| compound | space group | case | theory | remark | result | experiment |
|---|---|---|---|---|---|---|
| LuNiSb | F-43m | in the unit cell of ScNiSb | GGA-PBEsol | - | largest spin moment on one atom 0.000 μB | - |
| InMnVF6 | P312 | - | r²SCAN | - | largest spin moment on one atom 4.595 μB | - |
| HoPo | I4/mmm | +1% biaxial strain in the (001) plane | GGA-PBEsol | - | largest spin moment on one atom 3.327 μB | - |
| FeWO4Cl | Pmmn | all spins aligned parallel | HSE | - | largest spin moment on one atom 4.192 μB | - |
| VBr2I | Ama2 | spins up-up-down-down | r2SCAN+D3(BJ) | - | largest spin moment on one atom 1.820 μB; energy relative to the parallel start 20.63 meV per V atom | - |
| CrSb2O6 | P42/mnm | - | HSE | - | largest spin moment on one atom 2.878 μB | - |
| RbKMnF6 | F-43m | spin arrangement: tetrahedral | HSE | - | largest spin moment on one atom 2.883 μB | - |
| Rh2Co | Cm | all spins aligned parallel | GGA-PBEsol | - | largest spin moment on one atom 1.853 μB; density of states within about 0.4 eV of the Fermi level 1.339 states/eV per atom; spin polarisation near the Fermi level -0.81 % | - |
| Ba2RuFeO6 | P4/mmm | P4/mmm-type order, 67% pairs of dissimilar atoms | HSE | - | largest spin moment on one atom 4.194 μB | - |
| TiMoTaO6 | P-31c | [11-20] axis strained by +3%, remaining dimensions unchanged | HSE | - | largest spin moment on one atom 2.535 μB | - |
| C12H11Cl3CoN6 | P-1 | 2 GPa | optB86b-vdW | - | largest spin moment on one atom 2.395 μB | - |
| NpN | P63mc | - | GGA-PBEsol | doubtful | largest spin moment on one atom 2.857 μB; Poisson's ratio (Hill average) 0.431; longitudinal speed of sound in a polycrystal 3.750 km/s | NpN (Fm-3m): ordered moment 1.4 μB (polycrystal, for Np) |
| FeI3 | R-3 | in the unit cell of RuI3 | r2SCAN+rVV10 | - | largest spin moment on one atom 3.836 μB | - |
| GdTaS4 | C2/c | - | GGA-PBEsol | - | largest spin moment on one atom 6.772 μB | - |
| CrSBr | Pmmn | on the lattice of CrSCl | v2-sregTM | - | largest spin moment on one atom 2.893 μB | unstrained CrSBr (orthorhombic FeOCl-type, Pmmn): ordered moment 3.09 μB (for Cr, 1.8 K, neutron powder diffraction) |
| Fe2InSe2 | I4/mmm | - | HSE | - | largest spin moment on one atom 3.163 μB | - |
| Li3CuF6 | R3 | - | HSE | - | largest spin moment on one atom 1.218 μB | - |
| Co3Al2Se6 | R3 | all spins aligned parallel | HSE | - | largest spin moment on one atom 2.502 μB | - |
| BaSrScFeO6 | F-43m | - | GGA-PBEsol | - | largest spin moment on one atom 2.218 μB | - |
| Mn2IrO4 | P2/m | - | vdW-DF-cx | - | largest spin moment on one atom 4.401 μB | - |
| MnNiGe | P63/mmc | spins 90° spiral | GGA-PBEsol | - | largest spin moment on one atom 2.674 μB; density of states within about 0.4 eV of the Fermi level 0.733 states/eV per atom | - |
| Sr2FeNbO6 | C2/m | - | HISS | not the ground state | largest spin moment on one atom 4.250 μB | - |
| C8H28F6N2O4V2 | P-1 | 2 GPa | r2SCAN+D3(BJ)+SOC | - | largest spin moment on one atom 1.030 μB; largest orbital moment on one atom, in size 0.012 μB | - |
| Au2Ni2TeO6 | C2/m | - | HSE12s | not the ground state | largest spin moment on one atom 1.754 μB | - |
| FeSe | P63/mmc | - | HSE12s | not the ground state | largest spin moment on one atom 3.411 μB | - |
| AgFe2SbTe4 | Aem2 | (001)-plane biaxial strain: +2.4%, cell clamped out of plane | HSE | - | largest spin moment on one atom 3.426 μB | - |
| LiNbCoAl | P42/mmc | - | PBEsol+SOC | - | largest spin moment on one atom 0.611 μB; largest orbital moment on one atom, in size 0.025 μB | - |
| CdMn2GeO6 | R3 | in the unit cell of MgMn2GeO6 | r²SCAN | - | largest spin moment on one atom 4.349 μB | - |
| Na3CrF6 | P-31c | - | PBE0 | - | largest spin moment on one atom 2.855 μB | - |
| NiOF3 | C2/m | - | HISS | - | largest spin moment on one atom 2.179 μB | - |
| NiWO4 | P2/c | (010) in-plane biaxial strain of -1% | GGA-PBEsol | - | largest spin moment on one atom 1.501 μB; median energy of the optical transitions 3.676 eV; energy relative to the unstrained cell 2.086 meV/atom; mean in-plane stress, positive in tension -2.939 GPa | unstrained NiWO4 (P2/c): ordered moment 2.25 μB (single crystal, for Ni, single-crystal neutron diffraction) |
| ZnMnF6 | P312 | - | DD-RSH-CAM | - | largest spin moment on one atom 3.120 μB | - |